With EV93, we obtain for AlIrZrMg [F-43m, No. 216] a mean clamped-ion dielectric constant of 18.80, a zero-frequency electronic refractive index (directional average) of 4.336 and an optical anisotropy Δn (n_e − n_o) of 0.000.

Calculations on CdCN2 [I-42d, No. 122] (-0.75% isotropic strain within the (100) plane) with r2SCAN meta-GGA (remark: without LO-TO splitting) yield a highest Γ-point phonon frequency of 2078 cm^-1.

Calculations on Ga2SrS4 [I422, No. 97] with r2SCAN meta-GGA yield a direction-averaged hole mass m_h (harmonic mean) of 0.867 mₑ and an ω_max(Γ) of the simulation cell of 401.6 cm^-1.

With r²SCAN+D3(BJ), we obtain for rhombohedral Bi2Se3 [R-3m] (-4.5% uniaxial strain along [0001]) (remark: without LO-TO splitting) a highest Γ-point phonon frequency of 182 cm^-1. Experimentally, unstrained Bi2Se3 (R-3m) has a highest zone-centre phonon of 174.5 cm⁻¹ (single crystal, Raman scattering).

Calculations on Mo2W [P-1, No. 2] (-3% isotropic strain within the (010) plane) with optB88-vdW yield a DOS within ~0.2 eV of E_F of 0.592 states/eV per atom.

Calculations on rutile TiO2 [P42/mnm] (+3.6% shear strain between [110] and [001]) with DFT-LDA yield a strain energy E_s of 5.168 meV/atom and a shear component of the stress tensor of 4.561 GPa.

With DFT (PBEsol), we obtain for GaInNb [Cmcm, No. 63] an elastic Debye temperature θ_D of 374.9 K.

With HSE12+SOC, we obtain for fluorite-type NiSi2 a calculated energy gap of 0.00 eV.

With PBEsol+DMFT, we obtain for MoP2 [P-6m2, No. 187] a calculated energy gap of 0.00 eV. When MoP2 (orthorhombic Cmc21) is measured, the band gap is 0 eV (metallic, no gap).

With r2SCAN meta-GGA, we obtain for MoBaAsO6 [P312, No. 149] an E_form of -2.16 eV/atom.

Calculations on CdK2Br2Cl2 [C2/m, No. 12] (-1.5% isotropic strain within the (001) plane) with DFT-LDA (remark: without LO-TO splitting) yield a highest Γ-point phonon frequency of 238 cm^-1.

Calculations on CaBaS2 [R-3m, No. 166] (+0.8% isotropic strain within the (0001) plane) with HSE06 hybrid DFT yield a minimum optical phonon frequency ω_min at the Γ point (imaginary modes negative) of 104.3 cm^-1.